Calculated properties

Pt2Ti2SiGe [P-4m2, No. 115]
functional: mBEEF
volume: 16.8 Å³ per atom

In2AgAuO4 [P-6m2, No. 187], at 4 gigapascals
functional: PBEsol
volume: 14.2 Å³ per atom

AuVZr2N [P4/mmm, No. 123]
functional: MACE-MPA-0 (machine-learned potential)
remark: without LO-TO splitting
highest Γ-point phonon frequency: 474 cm-1

CuYSi [P-62m, No. 189]
functional: PBEsol
volume: 17.4 Å³ per atom
experiment: CuYSi (P63/mmc): volume = 18.49 Å³/atom (diffraction)

AlGa2InSb3As [Amm2, No. 38]
functional: r2SCAN
remark: doubtful: the gap is so narrow that the bands may be inverted
CBM effective mass: 0.03 m_0

RhMnTiHf [P4mm, No. 99]
functional: r2SCAN
unit-cell parameter a: 3.102 Å
c-axis lattice parameter: 6.249 Å
theoretical density: 10.61 g/cc
average nearest-neighbor distance ⟨dNN⟩: 2.648 Å

Ti6N [Cmmm, No. 65]
functional: MS-PBEl
volume: 15.3 Å³ per atom

Hg4MgSTe4 [I-4m2, No. 119], at 1.5 gigapascals
functional: PET-OMat-S (machine-learned potential)
volume: 33.0 Å³ per atom